{"formula": "InAuPtSn", "sg": "P3m1", "xc": "PET-MAD-S 1.6 (machine-learned potential)", "volume [Å³/atom]": 21.5}
{"formula": "Nb2AlC MAX phase", "sg": "P63/mmc", "xc": "r²SCAN", "volume [Å³/atom]": 14.5}
{"formula": "hexagonal InN", "case": "+3% equibiaxial strain in (0001)", "xc": "GGA-PBEsol", "elastic constant C44 [GPa]": 52.40, "energy relative to the unstrained cell [meV/atom]": 19.80, "mean in-plane stress, positive in tension [GPa]": 6.820, "Poisson's ratio (Hill average)": 0.295, "longitudinal speed of sound in a polycrystal [km/s]": 5.247, "transverse speed of sound in a polycrystal [km/s]": 2.830, "measured": "InN (P63mc): C44 = 55 GPa (film, grazing-incidence inelastic x-ray scattering)"}
{"formula": "GaBAs2", "sg": "#160", "xc": "PET-OMAD-S (machine-learned potential)", "elastic constant C44 [GPa]": 48.20, "Poisson's ratio (Hill average)": 0.247, "Vickers hardness (empirical estimate) [GPa]": 8.070, "longitudinal speed of sound in a polycrystal [km/s]": 5.463, "transverse speed of sound in a polycrystal [km/s]": 3.167, "elastic Debye temperature [K]": 399.7}
{"formula": "TiZrMoN3", "sg": "#107", "xc": "GGA-PBEsol", "remark": "without LO-TO splitting", "highest zone-center phonon frequency [cm-1]": 616}
{"formula": "VZn3", "sg": "Pm-3m", "case": "at 4 GPa", "xc": "LDA", "lowest optical phonon at the zone centre (negative if imaginary) [cm⁻¹]": 171.1}
{"formula": "SiO2", "sg": "#141", "xc": "LDA (VWN)", "remark": "doubtful: it includes the strain energy of another functional's geometry", "energy relative to the rutile structure [meV/atom]": 80.77}
{"formula": "NiCuWTi", "sg": "#216", "xc": "EAM (force field)", "lowest optical phonon at the zone centre (negative if imaginary) [cm⁻¹]": 192.1}
{"formula": "SiC", "sg": "#156", "xc": "PET-OMAD-S (machine-learned potential)", "transverse speed of sound in a polycrystal [km/s]": 7.426, "elastic Debye temperature [K]": 1117, "measured": "SiC (3C, F-43m): Debye temperature = 1200 K (300 K); SiC (phase not stated): transverse speed of sound = 7.54 km/s (ceramic, armour-grade tile, density 3.152 g/cm3, ultrasonic)"}
{"formula": "D022 Al3Nb", "xc": "GGA-PBEsol", "elastic Debye temperature [K]": 642.2}
{"formula": "BN", "sg": "#42", "xc": "vdW-DF-cx", "calculated smallest direct gap [eV]": 4.402, "measured": "BN (hexagonal (h-BN), P63/mmc): smallest direct gap = 6.4 eV (film, 300 K, photocurrent spectroscopy)"}
{"formula": "Pb3CaS4", "sg": "#221", "xc": "PET-OMAD-S (machine-learned potential)", "shear modulus (Hill average) [GPa]": 28.05, "Young's modulus (Hill average) [GPa]": 71.78, "highest zone-centre vibration of the computed cell [cm⁻¹]": 162.2, "energy of mixing from CaS and PbS in the Fm-3m structure [meV/atom]": 9.561, "Poisson's ratio (Hill average)": 0.280, "longitudinal speed of sound in a polycrystal [km/s]": 3.740}
{"formula": "TiSiC2", "sg": "#115", "case": "+2% equibiaxial strain in (110)", "xc": "GGA-PBE", "remark": "doubtful: the gap is so narrow that the bands may be inverted", "hole mass (harmonic mean over directions) [m_e]": 1.087}
{"formula": "zinc blende GaAs", "case": "P = 8 GPa", "xc": "GGA-PBEsol", "lattice constant a [Å]": 5.490, "density [g/cm³]": 5.808, "mean distance to the nearest neighbour [Å]": 2.377, "shortest distance from Ga to its first shell of neighbours [Å]": 2.377, "longest distance from Ga to its first shell of neighbours [Å]": 2.377, "change in volume [%]": -8.961, "measured": "GaAs (cubic, F-43m) at ambient pressure: a = 5.653 Å; GaAs (zincblende, F-43m) at ambient pressure: density = 5.35 g/cm³ (300 K)"}
{"formula": "AuLi", "sg": "P63/mmc", "xc": "GGA-PBEsol", "remark": "without LO-TO splitting", "highest zone-center phonon frequency [cm-1]": 346}
{"formula": "γ-CuTi", "sg": "#129", "case": "-3.6% biaxial strain in (110), no Poisson relaxation", "xc": "r²SCAN", "calculated band gap [eV]": 0.00}